Compound & Symmetry & Case & Theory & Result & expt. \\
\hline
1T-NbTe$_2$ & - & $\mathrm{Pb_{Nb}}$, 25% Pb doping & r²SCAN+rVV10 & DOS near E$_F$ (about ±0.4 eV) 0.474 states/eV per atom & - \\
In$_2$Ga$_2$S$_3$Se & Cm & nanosheet, thickness of 2 layers & HSE06@PBE & calculated E$_g$ (direct) 2.321 eV & - \\
IrCuAl$_2$ & Cmme & $\mathrm{Sb_{Ir}}$, 1-in-8 replacement & r²SCAN & DOS near E$_F$ (about ±0.4 eV) 0.276 states/eV per atom & - \\
wolframite-type MgMoO$_4$ & P2/c & $\mathrm{Ca_{Mg}}$, 1-in-4 replacement & N12-SX & calculated maximum gap around the Fermi energy 4.222 eV; calculated energy gap between occupied and unoccupied states 4.222 eV & undoped MgMoO4 (C2/m): band gap 4.97 eV (single crystal, optical absorption edge) \\